Calculated properties

GaAlAs2 (P3m1) by LDA -> volume per atom 22 A^3/atom
Ag3Rb2FrP2 (R-3m) by PET-MAD-S 1.6 (machine-learned potential) -> isotropic shear modulus μ (Hill approximation) 9.53 GPa, VRH Young's modulus 25.21 GPa, c11 37.74 GPa, c12 16.35 GPa, c13 16.77 GPa, c33 37.87 GPa
MnInO3 (P63/mmc), at 3 GPa by rSCAN -> average DOS within approximately ±0.2 eV of the Fermi level 0.100 states/eV per atom, spin polarization around the Fermi energy 99.47 %, max. atomic spin moment ms 3.675 μ_B; vs measured: MnInO3 (P63cm): ordered moment 3.25 μB (for Mn, at 1.5 K, by neutron diffraction, on a powder)
RhAsSe (P213) by TASK -> calculated band gap Eg 1.2 eV
CuScBaS3 (Cmcm) by r²SCAN -> volume per atom 21 A^3/atom
SnMnBaSb (Cmcm) by PBEsol+SOC (remark: doubtful: the result may owe much to the strain of another method's geometry) -> magnetic moment 1.0 Bohr magnetons per atom
GaK2H5 (P4/mmm) by LDA (remark: without LO-TO splitting) -> top zone-centre optical mode 1483 cm⁻¹
NaKC2 (Pmmn) by PET-OMat-S (machine-learned potential) -> heat of formation 0.2 eV atom⁻¹
Sc2GeC (P63/mmc) by MACE-MPA-0 (machine-learned potential) -> heat of formation -0.7 eV atom⁻¹
Cu4Zr6TiSc (I4mm), -2.4% biaxial strain in the (001) plane by BEEF-vdW -> calculated band gap Eg 0.0 eV
Ag2PdY3 (P4/mmm) by PBEsol -> volume per atom 22 A^3/atom
Ga3AlP2Sb2 (P3m1), +2% uniaxial strain along [11-20] by LDA -> calculated band gap Eg 0.0 eV
Cu2Pd3Ge (Cmmm), -2% uniaxial strain along [010] by r²SCAN -> a-axis length 4.045 Å, length of lattice vector b 11.57 Å, c 3.495 Å, crystallographic density Dx 10.53 g/cm³, average nearest-neighbor distance 2.588 Å, min. Ge–1NN distance 2.569 Å
Ti3Cu (Pm-3n) by PBEsol (remark: doubtful: the average over energy may be far from the value at the Fermi level itself, and can even change the other way) -> average DOS within approximately ±0.2 eV of the Fermi level 1.260 states/eV per atom
MgZr2Cu (P4mm) by r²SCAN -> calculated band gap Eg 0.0 eV
scheelite NbYO4, +0.75% uniaxial strain along [001] by r2SCAN+D3(BJ) -> lowest optical-branch frequency at the BZ center (negative for an imaginary mode) 107.4 cm⁻¹, mean electronic dielectric constant ε∞ 4.428, zero-frequency electronic refractive index (directional average) 2.104, optical anisotropy Δn (ne − no) -0.061
AlInTe3 (P21/m), +3.6% shear strain between [010] and [001] by LAK -> calculated band gap Eg 0.8 eV
Ir2YLaB2N2 (P4mm) by PBEsol -> lowest optical-branch frequency at the BZ center (negative for an imaginary mode) 95.14 cm⁻¹, ρph(300 K) in the ab plane 31.43 micro-ohm cm, phonon contribution to the c-axis resistivity at 300 K 35.21 micro-ohm cm, electron-phonon coupling strength λ 0.383, mean free path of electrons at 300 K 10.27 nm
BSe (R-3m), at 0.5 GPa by r2SCAN+D3(BJ) -> a-axis length 3.247 Å, c 20.95 Å, crystallographic density Dx 4.678 g/cm³, average nearest-neighbor distance 1.883 Å, min. B–1NN distance 1.678 Å, d_max from B to its first coordination shell 1.678 Å
W2ZrSi2 (P4/mbm), on the lattice of ZrTa2Si2 by WC -> average DOS within approximately ±0.2 eV of the Fermi level 0.662 states/eV per atom
AlInPt2Cd4 (P-6m2) by SG4 -> volume per atom 19 A^3/atom
Li3Ni (P4/mmm) by PET-OMat-S (machine-learned potential) -> bulk elastic modulus 30 GPa
Y4Te3Se4 (C2/m) by r²SCAN -> average bond length from Se to its 4 closest atoms 2.854 Å
TaGaSr2O6 (C2/m), on the lattice of Sr2InTaO6 by PBEsol -> calculated Eg^dir 3.767 eV
ReHfSe2Te2 (P-6m2) by BEEF-vdW (remark: without LO-TO splitting) -> top zone-centre optical mode 242 cm⁻¹
RuIrGe (P-62m) by SevenNet-l3i5 (machine-learned potential) -> lowest optical-branch frequency at the BZ center (negative for an imaginary mode) 37.70 cm⁻¹
Sc2Se2Te (Immm) by PBEsol -> lowest optical-branch frequency at the BZ center (negative for an imaginary mode) 48.14 cm⁻¹
Al3GaP2Sb2 (R3m), +1.2% shear strain between [11-20] and [1-100] by AM05 -> calculated band gap Eg 0.0 eV
MoVTaS6 (P3m1) by rVV10+SOC -> average DOS within approximately ±0.2 eV of the Fermi level 0.421 states/eV per atom, max. atomic spin moment ms 0.841 μ_B, magnitude of the largest atomic orbital magnetic moment 0.001 μ_B
Al5P2As3 (I-4m2), +2% biaxial strain in the (110) plane by PBE0 -> calculated band gap Eg 2.6 eV
gamma-AlTi, -3% uniaxial strain along [001] by HSE06 -> volume per atom 16 A^3/atom
AlRbAsH (P3m1) by PBEsol (remark: doubtful) -> mh* (harmonic average over directions) 0.459 m0